[rigid-ion Morse (force field)] calcium ferrite-type CaAl₂O₄, under biaxial strain of +1.5% in the (001) plane: volume = 9.5 Å^3/atom [experiment: unstrained CaAl2O4 (P21/c): volume = 12.73 Å³/atom (diffraction)]
[MACE-MPA-0 (machine-learned potential)] orthorhombic LaAuSe₂ (space group Pnnm): volume = 28.8 Å^3/atom
[PET-OMAD-S (machine-learned potential)] monoclinic Ag₂Cu₃Al₅ (space group Cm), under biaxial strain of -0.8% in the (100) plane: volume = 14.9 Å^3/atom
[r2SCAN] Mo2VSi2 (space group P4/mbm): volume = 13.9 Å^3/atom
[r2SCAN] tetragonal CdHgZn₂S₄ (space group I4̄2m): volume = 22.5 Å^3/atom
[r2SCAN] Cd3SbBr3 (space group Pm): volume = 36.4 Å^3/atom
[r2SCAN] tetragonal Hg₂SeTe (space group P4̄m2): volume = 32.6 Å^3/atom
[PET-OMat-S (machine-learned potential)] orthorhombic yttrium chromite, uniaxial [100] strain of +1.6% (remark: not the ground state): volume = 11.4 Å^3/atom
[MACE-MPA-0 (machine-learned potential)] trigonal Sr₃NiBi₂O₉ (space group P3̄m1): volume = 14.5 Å^3/atom
[r2SCAN] hexagonal SrCo₂Al₉ (space group P6/mmm): volume = 17.3 Å^3/atom
[HSE06+D3(BJ)] triclinic C₂₀H₂₀AsF₆O₄S₁₂ (space group P1̄), at a pressure of 4 GPa: volume = 9.9 Å^3/atom [experiment: C20H20AsF6O4S12 (P-1) at ambient pressure: volume = 12.47 Å³/atom (293 K, diffraction)]
[rSCAN] tetragonal lanthanum tantalate (space group I4₁/amd): volume = 16.5 Å^3/atom [experiment: LaTaO4 (Cmc21): volume = 13.61 Å³/atom (diffraction)]